DFT (r2SCAN) run on hexagonal DyBeGe (space group P-6m2) finished: atomic volume = 17.8 Å3/atom
DFT (r2SCAN) run on tetragonal ZnInAlTe4 (space group I-4) finished: atomic volume = 32.9 Å3/atom
DFT (r2SCAN) run on hexagonal Ba6SnSbN2 (space group P-6m2) finished: atomic volume = 33.8 Å3/atom
r²SCAN+U+rVV10 run on triclinic Ca4Fe9O17 (space group P1) finished: atomic volume = 11.7 Å3/atom
DFT (r2SCAN) run on tetragonal NpNiGa5 (space group P4/mmm) finished: atomic volume = 17.3 Å3/atom
DFT (r2SCAN) run on orthorhombic Sc2Ge3 (space group Immm) finished: atomic volume = 18.9 Å3/atom
r²SCAN+U run on Na6Ni3MnSb2O12 (space group P2) finished: atomic volume = 11.0 Å3/atom
DFT (r2SCAN) run on oP10-chromium tetraboride finished: atomic volume = 7.3 Å3/atom; vs experiment: CrB4 (Immm): volume = 7.45 Å³/atom (diffraction)
r²SCAN+rVV10 run on tetragonal Ca2ScPt7As3 (space group I-4m2) finished: atomic volume = 18.1 Å3/atom
r²SCANh run on monoclinic CsBiMgSe3 (space group P21/m) finished: atomic volume = 34.9 Å3/atom
hybrid DFT (HSE06) run on NaTi2(PO4)3 (space group R-3c), no spin finished: atomic volume = 12.7 Å3/atom
DFT (r2SCAN) run on LaAl2 (space group P6/mmm) finished: atomic volume = 25.7 Å3/atom
DFT (r2SCAN) run on MgV4O10 (space group P21/m) finished: atomic volume = 12.5 Å3/atom
r²SCAN+rVV10 run on rhombohedral CoAl15Sb12As4 (space group R3m) finished: atomic volume = 27.2 Å3/atom
r²SCAN+rVV10 run on cubic cadmium nitride (space group Ia-3), non-spin-polarized finished: atomic volume = 15.7 Å3/atom
HSEsol run on tetragonal CaSnAs2 (space group I-42d) finished: atomic volume = 28.7 Å3/atom
r²SCAN+rVV10 run on rhombohedral NaScTe2 (space group R-3m) finished: atomic volume = 28.4 Å3/atom
DFT (r2SCAN) run on tetragonal SrBi2O6 (space group P42/mnm), non-spin-polarized finished: atomic volume = 15.1 Å3/atom; vs experiment: SrBi2O6 (P-31m): volume = 15.77 Å³/atom (diffraction)
hybrid DFT (HSE06) run on monoclinic SrMg3SnN4 (space group Cm) finished: atomic volume = 14.1 Å3/atom
hybrid DFT (HSE06) run on monoclinic Na2AsS3 (space group C2/m) finished: atomic volume = 24.4 Å3/atom
hybrid DFT (HSE06) run on orthorhombic gallium iron oxide finished: atomic volume = 10.4 Å3/atom
hybrid DFT (HSE06) run on tetragonal ordered CdGe0.5Si0.5As2 (space group I-4) finished: atomic volume = 24.6 Å3/atom
DFT (r2SCAN) run on TaPd8 (space group I4/mmm) finished: atomic volume = 15.0 Å3/atom
DFT (PBEsol) run on ThFe2SiC (space group Cmcm) finished: atomic volume = 13.7 Å3/atom
r²SCAN+rVV10 run on CsHg(NO3)Br2 (space group P63/mmc) finished: atomic volume = 23.2 Å3/atom
DFT (r2SCAN) run on cubic Hf6Co16Si7 (space group Fm-3m) finished: atomic volume = 12.4 Å3/atom
BEEF-vdW run on Tb2MgPd2 (space group P4/mbm) finished: atomic volume = 23.0 Å3/atom; vs experiment: volume = 22.13 Å³/atom (diffraction)
r²SCAN+rVV10 run on orthorhombic Dy2Se2S (space group Immm) finished: atomic volume = 27.2 Å3/atom
hybrid DFT (HSE06) run on hexagonal LiAg7Al8O16 (space group P-6m2) finished: atomic volume = 10.9 Å3/atom
DFT (PBEsol) run on LuPt2Si (space group Pnma) finished: atomic volume = 16.5 Å3/atom
r²SCAN+rVV10 run on rhombohedral SrHfSb2 (space group R-3m) finished: atomic volume = 29.6 Å3/atom
r²SCAN+U run on tetragonal Ba24Mn7SiO40 (space group I-4m2) finished: atomic volume = 17.2 Å3/atom